First-principles data

Formula & Space group & Case & Theory & Remark & Result & lab value \\
\hline
IrRuO₄ & P-42₁m & neutral oxygen monovacancy (next to 2 Ir and 1 Ru), 24-atom cell & r²SCAN & - & near-Fermi-level density of states (DOS, window half-width ≈ 0.4 eV) 0.464 states/eV per atom & - \\
alpha-GeSe & Pnma & - & HSE06@PBE & - & calculated Eg 1.16 eV & band gap = 1.14 eV (orthorhombic, single crystal) \\
Nb₂AgLiN₃F₃ & C2 & - & SevenNet-0 (machine-learned potential) & - & formation energy per atom -1.45 eV/atom & - \\
MoW₂N₃ & Amm2 & neutral molybdenum on the tungsten site (site 2 of 2), 30-atom cell, from the pure elements & GGA-PBEsol & - & E_f -0.54 eV & - \\
antifluorite Li₂S (111) surface & - & 9.9 Å film & revPBE+D3(BJ) & - & conduction band minimum below the vacuum level 0.89 eV & - \\
ZnMgO₂ (10-10) surface & R-3m & 3.5 Å film & HSE06@PBE & - & conduction band minimum below the vacuum level 3.83 eV & - \\
MoRu (11-20) surface & R-3m & 9.7 Å film & GGA-PBE & - & calculated Eg 0.00 eV & bulk Mo0.5Ru0.5 (alloy): band gap = 0 eV (a metal, no gap) \\
AlLaO₃ & Imma & tin substituting for aluminum, 1 in 8 & GGA-PBEsol & - & a-axis length 5.419 angstrom; b lattice parameter 7.554 angstrom; c-axis lattice parameter 5.442 angstrom; average distance from the impurity site to the 6 nearest atoms 2.008 angstrom; relative variation of the volume per atom 3.188 % & - \\
SnNiCoSi (110) surface & P4mm & 9.1 Å film & GGA-PBE & - & calculated Eg 0.00 eV & - \\
Fe₆LiGe₄ (0001) surface & R-3m & 12.7 Å film & GGA-PBEsol & not the ground state & mean nearest-neighbor separation 2.429 angstrom; slab thickness between the outermost nuclei 11.51 angstrom; shortest interatomic distance d_min 2.412 angstrom & - \\
BiI3 & P-31m & - & PBE+D3(BJ) & - & a-axis length 7.512 angstrom; c-axis lattice parameter 6.927 angstrom; crystal density 5.785 g cm⁻³; mean nearest-neighbor separation 3.095 angstrom; average interlayer distance d 6.927 angstrom & a = 7.5, c = 6.9 Å (bimolecular hexagonal cell, electron diffraction); BiI3 (hexagonal, R-3): density = 5.8 g/cm³ (298 K) \\
InF₃ & R-3c & gallium substituting for indium, 1 in 8 & GGA-PBEsol & - & energy of substitution -0.30 eV & - \\